Computed values

tetragonal lanthanum dicarbide (I4/mmm), under uniaxial strain of +2% in the [110] direction, other dimensions fixed
functional: MACE-MPA-0 (machine-learned potential)
energy relative to the unstrained cell: 3.578 meV/atom
uniaxial stress, positive in tension: 3.214 GPa

cubic PdAsSe (P2_13)
functional: PET-OMAD-S (machine-learned potential)
volume: 18.8 Å³ per atom
measured: volume 18.87 Å³/atom (diffraction)

pyrite-type FeTe2 (Pa-3)
functional: PBEsol
shear modulus (Hill average): 89.51 GPa
Young's modulus (Hill average): 213.3 GPa
elastic constant C11: 267.9 GPa
elastic constant C12: 39.02 GPa
elastic constant C44: 75.90 GPa
Poisson's ratio (Hill average): 0.192

tetragonal NbRuCo2 (P4/mmm)
functional: PBEsol
elastic constant C13: 199.8 GPa
elastic constant C33: 397.2 GPa
elastic constant C44: 184.3 GPa
Drude plasma energy (mean over directions): 5.410 eV
Drude plasma energy (in the basal plane): 5.157 eV
Drude plasma energy (along c): 5.883 eV

hcp scandium (P6_3/mmc), ε_[0001] = -4.5%, uniaxial
functional: PBE
resistivity times mean free path, ρλ (in the basal plane): 13.50 10⁻¹⁶ Ω m²
resistivity times mean free path, ρλ (along c): 4.861 10⁻¹⁶ Ω m²
energy relative to the unstrained cell: 15.26 meV/atom
uniaxial stress, positive in tension: -4.585 GPa

clausthalite (lead(II) selenide), under uniaxial strain of -3% in the [001] direction, other dimensions fixed
functional: GW (G₀W₀@PBE)
theoretical smallest direct gap: 0.452 eV
measured: unstrained PbSe (rocksalt, Fm-3m): smallest direct gap 0.29 eV (300 K)

MgZnO2 (P-6m2), -1% biaxial strain in the (0001) plane
functional: PBEsol
volume: 11.1 Å³ per atom

tetragonal ordered In0.5Ga0.5N (P-4m2)
functional: PBEsol
remark: without LO-TO splitting
top optical phonon: 614 cm⁻¹

tetragonal dizirconium silicide (I4/mcm)
functional: r²SCAN
density of states within about 0.2 eV of the Fermi level: 0.440 states/eV per atom

rock salt strontia (Fm-3m), (001) in-plane biaxial strain of +2.25%, no out-of-plane cell relaxation
functional: PBEsol
mean distance to the nearest neighbour: 2.561 Å
shortest distance from O to its first shell of neighbours: 2.561 Å
longest distance from O to its first shell of neighbours: 2.619 Å

orthorhombic K2AgP (Cmcm)
functional: PBEsol
elastic Debye temperature: 217.0 K

orthorhombic AgCuIn2 (Pmm2)
functional: MACE-MPA-0 (machine-learned potential)
shear modulus (Hill average): 8.55 GPa
Young's modulus (Hill average): 23.96 GPa
Poisson's ratio (Hill average): 0.401
longitudinal speed of sound in a polycrystal: 2.508 km/s
transverse speed of sound in a polycrystal: 1.020 km/s
elastic Debye temperature: 126.2 K

fluorite cadmium(II) fluoride, pressurized to 12 GPa
functional: LDA
mean electron mass: 0.37 electron masses
measured: CdF2 (Fm-3m) at ambient pressure: electron mass 0.4 m_e

3C-silicon carbide
functional: PET-OMat-S+D3(BJ) (machine-learned potential)
volume: 10.3 Å³ per atom
measured: volume 10.35 Å³/atom (diffraction)

SnGe (F-43m)
functional: RPBE
density of states within about 0.2 eV of the Fermi level: 0.025 states/eV per atom

cubic BaSnO3 (Pm-3m)
functional: PET-OMAD-S (machine-learned potential)
shear modulus (Hill average): 94.56 GPa
Young's modulus (Hill average): 233.2 GPa
elastic constant C11: 275.6 GPa
elastic constant C12: 80.77 GPa
elastic constant C44: 92.69 GPa
Poisson's ratio (Hill average): 0.233
measured: shear modulus 99.9 GPa (ceramic, 298 K, 95% dense), Young's modulus 244 GPa (ceramic, 298 K, 95% dense), Poisson's ratio 0.22 (cubic, ceramic, 298 K, about 95% dense, derived from measured E and G)

AlBAs2 (P-4m2), +2% biaxial strain in the (001) plane, other dimensions held
functional: HSE06@PBE
theoretical smallest direct gap: 1.416 eV

AgInTe2 (I-42d)
functional: LDA
remark: doubtful: the gap is so narrow that the bands may be crossed or inverted
theoretical band gap: 0.05 eV
measured: band gap 0.96 eV (chalcopyrite)

rock salt zirconium monocarbide (Fm-3m), pressurized to 1.5 GPa
functional: LDA
volume: 12.5 Å³ per atom
measured: ZrC (Fm-3m) at ambient pressure: volume 12.98 Å³/atom (298 K, diffraction)

tetragonal lithium carbodiimide (I4/mmm)
functional: PBEsol
mean electron mass: 0.74 electron masses

hexagonal NbW2CN2 (P-6m2)
functional: PBEsol
lattice constant a: 2.896 Å
lattice constant c: 8.509 Å
density: 13.45 g/cm³
mean distance to the nearest neighbour: 2.183 Å

tetragonal Ru2AlSi (P4/mmm)
functional: PBEsol
density: 8.475 g/cm³
mean distance to the nearest neighbour: 2.539 Å
mean distance from Al to its 8 nearest neighbours: 2.539 Å
mean distance from Si to its 8 nearest neighbours: 2.539 Å

CaCl2 (Fm-3m), on the lattice of SrCl2
functional: HSE06@PBE
theoretical smallest direct gap: 6.539 eV
measured: unstrained CaCl2 (Pnnm): band gap 10.5 eV (single crystal, XPS and quantum yield)

tetragonal Co2ZrSi2 (I4/mmm), pressurized to 20 GPa
functional: PET-OMAD-S (machine-learned potential)
bulk modulus: 269 GPa